DFT results

Crystal & Symmetry & System & Functional & Remark & Result & observed \\
\hline
Li3Te4TaO12 & P1 & - & PBE & - & hole effective mass (harmonic mean over directions) 2.622 mₑ & - \\
rock-salt ErSb & Fm-3m & -1% equibiaxial strain in (111) & SevenNet-l3i5 (machine-learned potential) & - & average volume per atom 28.9 A^3/atom & unstrained ErSb (Fm-3m): volume 28.46 Å³/atom (diffraction) \\
InGaSSe & - & sheet, +0.75% biaxial strain in its plane & PBEsol & - & electron affinity 4.54 eV & - \\
Sr2BiNbO6 & Amm2 & - & PBE & - & lowest optical phonon frequency at Γ (imaginary shown as negative) 57.72 cm^-1 & - \\
ThTi2O6 & C2/c & -0.5% [010] uniaxial strain & r2SCAN & - & calculated band gap 3.66 eV & - \\
ZrGe3O8 & C222 & - & PBE & - & calculated lowest direct bandgap 2.612 eV & - \\
In2GaPAs2 & Immm & at 1 GPa & LDA & - & calculated band gap 0.00 eV & - \\
Li8TiO6 & R-3 & - & PBE & without LO-TO splitting & top zone-centre optical mode 637 cm^-1 & - \\